Li3YI6 (C2) / r²SCAN / formation energy: -1.46 eV atom⁻¹
MnAg3In2 (10-2) (Pm) / r²SCAN / surface energy σ: 0.81 J/m²
SrSnSe2 (Fd-3m) / r2SCAN+rVV10 / density: 5.19 g/cm³ / formation energy with respect to competing phases: 73 meV atom⁻¹ / energy of cohesion: 4.05 eV atom⁻¹
YRh3 (20-23) (P63/mmc) / r²SCAN / surface energy σ: 2.02 J/m²
Hf9AlSi4 (I4/mcm) / r²SCAN / density: 11.05 g/cm³ / formation energy with respect to competing phases: 68 meV atom⁻¹ / energy of cohesion: 6.36 eV atom⁻¹ / electronic density of states at the Fermi level N(EF): 0.69 per eV per atom
Cr5S8 (C2/m) / r²SCAN / bulk modulus B: 51 GPa
Mg3Ni4P4 (121) (Immm), no spin / r²SCAN / E_vac − EF: 4.31 eV
LiCa3CuO6 (R-3c) / r²SCAN / bulk modulus B: 119 GPa
In3Se4S (Cm) / r2SCAN+rVV10 / formation energy: -0.59 eV atom⁻¹
sulvanite-type Cu3TaS4 (P-43m) / HSE06 / theoretical Eg (direct): 3.48 eV / theoretical Eg^SOC: 2.93 eV / density: 4.78 g/cm³ / formation energy with respect to competing phases: -88 meV atom⁻¹; vs experiment: optical gap 2.7 eV (at an unstated temperature, by optical absorption)
Nd7O8Te2 (I4mm) / r2SCAN+D4 / V/N: 21.3 Å³ per atom
Co23OsPt8 (001) (Amm2) / r²SCAN / surface energy σ: 2.10 J/m²
ThSnO4 (P2/c) / HSE06+D3 / theoretical band gap Eg: 4.89 eV
BiVO4 (P3221) / PBEsol / weighted surface energy γ̄ (Wulff shape): 0.42 J/m² / flatness of the crystal's equilibrium form: 1 / sphericity (Wulff construction): 0.93 / ΔEf (5 nm particle): -1.916 eV atom⁻¹
La2N3H3 (C2/m) / r²SCAN / theoretical Eg (direct): 2.64 eV
Ho3Er2Se6 (C2/m) / r2SCAN+rVV10 (remark: 4f levels left out) / theoretical band gap Eg: 0.00 eV